Simulation summary

Formula	Symmetry	System	observed	Theory	Remark	Result
Li2HgCl4	Cmmm	(010) surface	-	band alignment in G0W0 (on r²SCAN's bands)	about 0.6 eV less on a face of like energy	ionisation energy by G0W0 8.44 eV; electron affinity by G0W0 at the most stable face 3.83 eV
B2SO6	P21/c, no. 14	(010) slab	-	r²SCAN+rVV10	-	surface energy 0.3 J/m2
D019 Ni3Sn	-	-	-	r2SCAN meta-GGA	-	density 9.77 g/cm³; energy above competing phases 8 meV/atom; cohesive energy 4.43 eV/atom; states at Fermi level 0.51 per eV per atom
LaNi7Pt24 intermetallic	Pm-3m, no. 221	-	-	r2SCAN meta-GGA	the magnetic order is undecided	net magnetic moment 0.3 μB/atom
strontium tantalum molybdenum arsenide SrTa18Mo16As4	P4/mmm, no. 123	(001) slab	-	r²SCAN+rVV10	-	surface energy 0.9 J/m2
gallium aluminum oxide GaAlO3	P21/m, no. 11	-	GaAlO3 (alloy, R-3c): band gap = 6.45 eV (film, XPS energy-loss onset)	HSE06 hybrid DFT	-	computed least direct gap 5.13 eV
RaCu9Al4 intermetallic	I4/mcm, no. 140	-	-	r2SCAN meta-GGA	-	surface energy of the lowest termination of the easiest face 0.52 J/m²; work function of the lowest termination of the easiest face 2.04 eV
BaMg2N2	Pnma	-	-	r2SCAN meta-GGA	-	volume 15 Å³/atom
Ir7As5Te3Se8	R3, no. 146	(01-12) slab	-	r²SCAN+rVV10	-	surface energy 1.2 J/m2
CdIn2GeAs4	I-42m, no. 121	-	-	r²SCAN+rVV10	-	density 5.59 g/cm³; energy above competing phases 6 meV/atom; cohesive energy 3.11 eV/atom
actinium tantalum oxide AcTaO4	I41/a, no. 88	-	-	r2SCAN meta-GGA	-	net magnetic moment 0.0 μB/atom
Ta3C2S2	P3m1, no. 156	-	-	r2SCAN meta-GGA	-	volume 15 Å³/atom
cesium bismuth sulfide Cs3BiS3	P213, no. 198	-	-	r2SCAN meta-GGA	-	formation energy -1.1 eV/atom
lutetium zirconium oxide Lu2ZrO5	Cmcm, no. 63	-	-	r2SCAN meta-GGA	-	electronic permittivity 3.71; lowest optical vibration at Γ 83 cm⁻¹; highest vibration at Γ, with the longitudinal shift 775 cm⁻¹
Zn24Se6S17	Pm, no. 6	(031) slab	-	r2SCAN meta-GGA	may be polar	surface energy 0.6 J/m2
strontium aluminum carbide SrAl2C2	P63/mmc, no. 194	-	-	r2SCAN meta-GGA	-	density 3.91 g/cm³; energy above competing phases -1 meV/atom; cohesive energy 5.06 eV/atom
CdS2O6F2	P-3, no. 147	-	-	r²SCAN+D4	-	net magnetic moment 0.0 μB/atom
RbPtGa2 intermetallic	R-3m, no. 166	-	-	r²SCAN+rVV10	-	formation energy -0.4 eV/atom
Ca3Be4P4F2	I4/mmm, no. 139	carriers: holes	-	HSE06 hybrid DFT	or more	hole mass in HSE06, in the heaviest direction 50 mₑ
Mg6GeO8	Fm-3m, no. 225	-	-	r2SCAN meta-GGA	-	volume 10 Å³/atom
CdI2-type IrTe2	-	-	IrTe2 (C2/m): band gap = 0 eV (a metal, no gap)	r²SCAN+D4	-	computed band gap 0.0 eV
rubidium gadolinium scandium oxide Rb2GdScO4	Pc, no. 7	-	-	r2SCAN meta-GGA	the magnetic order is undecided	net magnetic moment 0.9 μB/atom
KNaSr4Ti4Ta2N12	P4/nmm, no. 129	-	-	HSE06 hybrid DFT	-	computed band gap 1.3 eV
cesium gallium selenide CsGaSe3	P21/c, no. 14	-	-	r²SCAN+rVV10	-	net magnetic moment 0.0 μB/atom